formula & symmetry & system & lab value & theory & remark & result \\
\hline
CaI$_{2}$ & No. 166 & tellurium substituting for iodine ($\mathrm{Te_{I}}$), 1 in 24 & - & r2SCAN+D3(BJ) & - & net spin magnetisation per cell 1 Bohr magnetons \\
Ge$_{2}$Pd$_{7}$Sn(100) slab & No. 139 & 6.0 Å film & - & rev-vdW-DF2 & doubtful: it includes the strain energy of another functional's geometry & surface formation energy 1.36 J m-2 \\
ordered TaW$_{0.2}$Mo$_{0.8}$(110) slab & No. 123 & 4.5 Å film & - & SevenNet-l3i5 (machine-learned potential) & - & surface formation energy 2.26 J m-2 \\
ordered HfS$_{1.5}$Se$_{0.5}$ & - & 2D slab & - & hybrid DFT (HSE06) & - & ionisation energy 6.69 eV \\
Cr$_{3}$Ge$_{2}$Mn$_{5}$Si$_{2}$W$_{4}$ & No. 42 & - & - & HSEsol & doubtful: it includes the strain energy of another functional's geometry & mixing enthalpy with respect to P4/mmm W$_{2}$Mn$_{4}$GeSi and P4/mmm W$_{2}$Cr$_{4}$GeSi 103.7 meV per atom \\
AlTa$_{6}$Ti$_{8}$(10-11) slab & No. 148 & 11.8 Å film & - & PET-MAD-S 1.6 (machine-learned potential) & - & surface formation energy 2.55 J m-2 \\
Ga$_{3}$PdSc$_{4}$ & No. 123 & - & - & HSE12 & - & D(E) averaged from about 0.2 eV below to about 0.2 eV above E$_{F}$ 0.279 states/eV per atom \\
Sc2V3O8 & C2/m & Cl substituting for O (next to 1 Sc and 2 V), 1 in 16 & - & PBEsol+DMFT & - & long-time d-shell moment in the paramagnet (maximum over sites) 1.920 Bohr magnetons; maximum equal-time d-shell moment 2.157 Bohr magnetons \\
wurtzite-derived N$_{3}$PZn$_{2}$ & - & arsenic substituting for nitrogen ($\mathrm{As_{N}}$) (next to 1 P), 1 in 18 & undoped N3PZn2 (Cmc21): band gap 3.7 eV (powder, diffuse reflectance) & r2SCAN+D3(BJ) & - & calculated max. energy gap near E$_{F}$ 2.276 eV; calculated energy gap between occupied and unoccupied states 2.276 eV \\
Se$_{8}$TaZr$_{3}$ & No. 12 & 2D slab, 1 layer & - & PET-MAD-S 1.6 (machine-learned potential) & doubtful: it includes the strain energy of another functional's geometry & E$_{form}$ -1.38 eV/atom \\
Ni$_{3}$PdSc$_{4}$ & No. 166 & - & - & hybrid DFT (HSE06) & - & D(E) averaged from about 0.4 eV below to about 0.4 eV above E$_{F}$ 0.520 states/eV per atom \\
NbRh$_{3}$(311) slab & No. 221 & 4.6 Å film & - & DFT (PBEsol) & - & work function φ 4.50 eV \\
ordered Sn$_{0.125}$Ge$_{0.25}$Si$_{0.625}$ & No. 6 & carbon substituting for germanium ($\mathrm{C_{Ge}}$) (next to 3 Si and 1 Sn), 1 in 8 & - & hybrid DFT (HSE06) & - & calculated max. energy gap near E$_{F}$ 0.617 eV; calculated energy gap between occupied and unoccupied states 0.617 eV \\
KBH4 & P42/nmc & - & - & SG4 & - & calculated minimum direct band gap 6.007 eV \\
Al$_{4}$C$_{5}$Zr$_{2}$ & No. 166 & manganese substituting for aluminum ($\mathrm{Mn_{Al}}$) (site 1 of 2), 1 in 12 & - & DFT (r2SCAN) & - & substitution energy 0.95 eV \\
C$_{5}$Hf$_{4}$V & - & thin (001)-oriented layer, about 11 Å thick ({100} on the underlying cubic axes), with B for the outermost C & - & rev-vdW-DF2 & - & work function φ 5.03 eV \\
ScTi3 & Pmmn & (001) surface, 5.2 Å film & - & DFT (PBEsol) & - & work function φ 3.35 eV \\
Ir$_{2}$RuY$_{4}$(0001) slab & No. 166 & 15.5 Å film & - & DFT (PBEsol) & - & work function φ 2.83 eV \\
F$_{6}$NaRb$_{2}$Rh(110) slab & No. 225 & 12.0 Å film & - & hybrid DFT (HSE06) & - & surface formation energy 0.44 J m-2 \\
HfSn2S3Se3 & - & sheet & - & hybrid DFT (HSE06) & doubtful & ionisation energy 6.55 eV \\
ordered Hg$_{0.5}$Zn$_{0.5}$S(100) slab & No. 33 & 10.2 Å film & - & hybrid DFT (HSE06) & - & EA 4.24 eV \\
NaLiZnSe2 & C2/m & - & - & hybrid DFT (HSE06) & - & calculated E$_{g}$ 2.76 eV \\
N$_{4}$Nb$_{2}$TaV & No. 156 & - & - & optPBE-vdW & doubtful: it includes the strain energy of another functional's geometry & E$_{form}$ -1.23 eV/atom \\
Cs$_{4}$HgP$_{2}$(11-20) slab & No. 166 & 15.3 Å film & - & vdW-DF3-opt2 & doubtful: it includes the strain energy of another functional's geometry & surface formation energy 0.29 J m-2 \\
AlGe$_{3}$Sr$_{2}$Zn$_{4}$ & No. 115 & neutral zinc-site vacancy ($\mathrm{V_{Zn}}$) (site 3 of 3), 30-atom cell & - & DFT (r2SCAN) & - & average outward relaxation of the first-neighbor shell around the defect -0.124 Å; greatest distance moved by any host atom 0.233 Å \\
GaGeLaRh$_{2}$ & No. 107 & - & - & DFT (PBEsol) & - & D(E) averaged from about 0.4 eV below to about 0.4 eV above E$_{F}$ 0.499 states/eV per atom \\
Ti5Nb & P2/m & - & - & DFT (PBEsol) & doubtful: it relaxed to a cell whose proportions differ from the given one's by over 8% & D(E) averaged from about 0.4 eV below to about 0.4 eV above E$_{F}$ 1.528 states/eV per atom \\
CaMg$_{6}$Y$_{2}$(10-10) slab & No. 191 & 15.6 Å film & - & optB88-vdW & - & D(E) averaged from about 0.2 eV below to about 0.2 eV above E$_{F}$ 1.044 states/eV per atom \\
MoIr2Al8 & Immm & neutral Mo vacancy, 44-atom cell, from the pure elements & - & hybrid DFT (HSE06) & doubtful: it includes the strain energy of another functional's geometry & energy of formation 1.20 eV \\
BC$_{3}$K$_{2}$N$_{3}$(010) slab & No. 43 & 6.6 Å film & - & hybrid DFT (HSE06) & - & EA 1.00 eV \\
Mo$_{3}$NbS$_{6}$Se$_{2}$ & No. 6 & antimony substituting for selenium ($\mathrm{Sb_{Se}}$) (next to 1 Mo and 2 Nb), 1 in 4 & - & mBEEF & doubtful: it includes the strain energy of another functional's geometry & substitution energy 1.64 eV \\
HfS$_{4}$Sn & No. 12 & neutral native sulfur interstitial ($\mathrm{S_{i}}$), 36-atom cell & - & r2SCAN+D3(BJ) & - & calculated max. energy gap near E$_{F}$ 0.924 eV; calculated energy gap between occupied and unoccupied states 0.924 eV \\